First-principles data

CsRb₂Au₃P₂ [R3̄m, No. 166] by PBEsol+D3 → m_e* 0.34 m0
TiCo₂Al₂ [I4/mmm, No. 139], under an applied pressure of 6 GPa by optB86b-vdW → density of states N(E) averaged over approximately E_F ± 0.2 eV 0.926 states/eV per atom, spin polarisation near the Fermi level -25.37 %, largest single-site spin moment (m_max) 1.220 Bohr magnetons
KGeP [R3m] by SG4 → incompressibility 40 GPa
SrLaFe₂O₆ [Fm3̄m, No. 225] by hybrid DFT (HSE06) → mean atomic volume 11.6 Å³/atom
In₂O₃ [P6₃/mmc, No. 194] by BLYP (remark: without LO-TO splitting) → highest phonon wavenumber at q = 0 (without LO–TO splitting) 558 cm^-1 [experiment: In2O3 (Ia-3): highest zone-centre phonon = 636 cm⁻¹ (at 10 K, by Raman spectroscopy, on a single crystal)]
Hf2CN [Pmma] by r²SCAN+SOC → E_f -1.39 eV per atom
Nb3CoAl3Ge2 [P-62m] by hybrid DFT (HSE06) → calculated band gap E_g 0.00 eV
In₃NPAs [P3m1, No. 156], under an applied pressure of 4 GPa by DFT-PBEsol → mean atomic volume 21.6 Å³/atom
Ga₂O₃ [P6₃/mmc, No. 194] by DFT-PBEsol → E_f -1.86 eV per atom [experiment: Ga2O3 (C2/m): formation enthalpy = -1089 kJ/mol, or -2.257 eV/atom (298.15 K)]
Cd₂Mn₂SeTe₃ [P3m1, No. 156], in the Cd₂Zn₂SeTe₃ lattice by hybrid DFT (HSE06) → calculated band gap E_g 1.47 eV
La₃LuAu₄O₄ [I4mm, No. 107] by hybrid DFT (HSE06) → mean atomic volume 19.9 Å³/atom
Ir₂Ni [P3̄m1, No. 164], under uniaxial strain of -1% in the [112̄0] direction by DFT (LDA) → calculated band gap E_g 0.00 eV